Within SCAN, NbRu2 intermetallic in Fd-3m is found to have a computed energy band gap of 0.00 eV.
Within PBEsol, Si2CGe in Cm (+2% biaxial strain in the (010) plane) is found to have a cell parameter a of 12.85 Å, a b lattice parameter of 3.385 Å, a unit-cell parameter c of 6.243 Å, a mass density of 3.805 g/cm³, a mean nearest-neighbour distance of 2.054 Å and a minimum first-shell distance around Ge of 2.289 Å.
Within r2SCAN, FePd2Ni3 intermetallic in P4mm is found to have a net spin moment of 0.98 μB/atom.
Within HSE06+D3(BJ), SnC (tin monocarbide) in R3m is found to have a computed Eg^dir of 1.505 eV.
Within BLYP+D3, MgZn3O4 in Pmm2 (+1.5% biaxial strain in the (001) plane) is found to have a hole conductivity effective mass (directional harmonic mean) of 0.655 mₑ, a strain-induced change in total energy of 1.213 meV atom⁻¹ and an average in-plane stress (tensile positive) of 0.757 GPa.
Within rSCAN, ordered W0.5Mo0.5SeTe in Imm2 is found to have a hole conductivity effective mass (directional harmonic mean) of 1.175 mₑ.
Within r2SCAN, the zirconium tungsten nitride ZrWN2 in P-6 (-2% isotropic strain within the (0001) plane) is found to have a perpendicular strain ε⊥ along the (0001) normal of 1.125 %.
Within PET-OMat-S+D3(BJ) (machine-learned potential), AlBNP in P-6m2 (-2% biaxial strain in the (0001) plane) is found to have a strain-induced change in total energy of 23.18 meV atom⁻¹ and an average in-plane stress (tensile positive) of -13.92 GPa.
B2 MnAu in Pm-3m (+3% isotropic strain within the (111) plane) was studied in PBE, where its net spin moment equals 0.00 μB/atom.
Within SevenNet-0 (machine-learned potential), a sheet of NbReS4 (+1.2% biaxial strain in its plane) (remark: without LO-TO splitting) is found to have a highest Γ-point phonon frequency of 382 1/cm.
Within r²SCAN+rVV10, Bi6Se2Te7 in C2/m is found to have a CBM effective mass of 0.13 mₑ.
Experiment gives SrSnO3 (Pnma) at ambient pressure a volume of 13.13 Å³/atom (diffraction). Within PBEsol, tetragonal strontium tin oxide (P = 2.5 GPa) is found to have a V/N of 13.1 Å^3/atom.